WSTe, Sb_Te in a sheet, with 25% antimony by PBE+D3(BJ) (remark: doubtful) → work function 5.53 eV
Al (Fm-3m), (311) surface, 8.5 Å film by WC → work function 4.19 eV [observed: Al (Fm-3m): work function 4.25 eV (approximate value)]
monoclinic ReMoS4 (Pm), two-dimensional crystal, 2-layer-thick film by PBE+D3(BJ) → work function 4.39 eV
tetragonal ZnZr2(100) surface (I4/mmm), 6.6-Å-thick slab by LDA → work function 4.09 eV
tetrataenite (FeNi), (110) face, 7.0-Å-thick slab by r2SCAN → work function 4.63 eV
tellurium, (0001)-cut slab, approx. thickness 8 Å, S instead of the outermost Te by HSE06 (remark: doubtful: this k-mesh is coarse for a metal) → work function 5.03 eV
orthorhombic MoWNbC3(010) surface (Amm2), 8.9-Å-thick slab by PBE → work function 4.20 eV
monoclinic ordered RuGe0.5Si0.5(001) surface (P21), 4.8-Å-thick slab by PBEsol → work function 4.78 eV
monoclinic Pd3Pt2(100) surface (C2/m), 8.1-Å-thick slab by WC → work function 5.27 eV
rock-salt yttrium monoarsenide(001) surface, 23.0-Å-thick slab by PBEsol (remark: doubtful) → work function 4.16 eV
Ti2Cd (I4/mmm), (110) surface, 6.1 Å film by PBE → work function 3.75 eV
TaMo (Cmmm), (100) surface, 6.4 Å film by PBEsol → work function 4.01 eV
Au (Im-3m), (110) surface, 6.9 Å film by r2SCAN → work function 5.19 eV [observed: Au (fcc, Fm-3m): work function 5.37 eV ((110) face)]
tetragonal Sn2Cu2La(100) surface (P4/nmm), 8.9-Å-thick slab by PBE+D3(BJ) → work function 3.99 eV
orthorhombic ordered PdSi0.5Ge0.5(010) surface (Pmc21), 12.3-Å-thick slab by r2SCAN → work function 4.31 eV
germanium(II) sulfide, As_S in a sheet, 1 out of 16 by HSE03 (remark: doubtful) → work function 4.83 eV
FeSi-type ruthenium monosilicide(001) surface, 9.5-Å-thick slab by HSE06 → work function 4.82 eV
fcc La (Fm-3m), (001) surface, 10.2 Å film by PBEsol → work function 2.80 eV [observed: La (α, hexagonal, P63/mmc): work function 3.5 eV]
rhombohedral ordered Ga0.5Al0.5Sb(11-20) surface (R3m), 6.5-Å-thick slab by PBE+D3(BJ) → work function 4.76 eV
rhombohedral MoSTe (R3m), two-dimensional crystal, 2-layer-thick film by r²SCAN+D3(BJ) (remark: doubtful) → work function 6.00 eV
ordered BiSbSe0.5TeS1.5, Si_Sb (3-fold site) in a sheet, with 12.5% silicon by PBE+D3 → work function 4.73 eV
FeB-type HfSi (Pnma), (100) surface, 10.2 Å film by WC → work function 2.81 eV
HfWO4 (Cmmm), (010) surface, 13.9 Å film by LDA → work function 3.68 eV
rhombohedral iron palladium(11-20) surface (R-3m), 5.3-Å-thick slab by PBE → work function 4.43 eV
vanadium(IV) oxide(R), (001) face, 5.7-Å-thick slab by PBE → work function 4.84 eV [observed: VO2 (P21/c): work function 4.81 eV]
trigonal CrTiSe2(11-20) surface (P-3m1), 7.1-Å-thick slab by LDA → work function 4.47 eV
rock-salt InN (Fm-3m), (001) surface, 9.3 Å film by LDA (remark: doubtful) → work function 4.58 eV
orthorhombic ordered Al0.5Ga0.5P(001) surface (Pmmn), 14.4-Å-thick slab by RPBE → work function 4.74 eV
hexagonal Nb3Te4(0001) surface (P63/m), 7.3-Å-thick slab by r2SCAN → work function 4.48 eV
TaNb3 (Fm-3m), (110) surface, 4.6 Å film by PBEsol → work function 4.57 eV
tantalum(IV) carbide, (110)-cut slab, approx. thickness 9 Å, Hf instead of the outermost Ta by PBEsol → work function 3.41 eV
B2 MgAu (Pm-3m), (110) surface, 11.5 Å film by LDA → work function 4.12 eV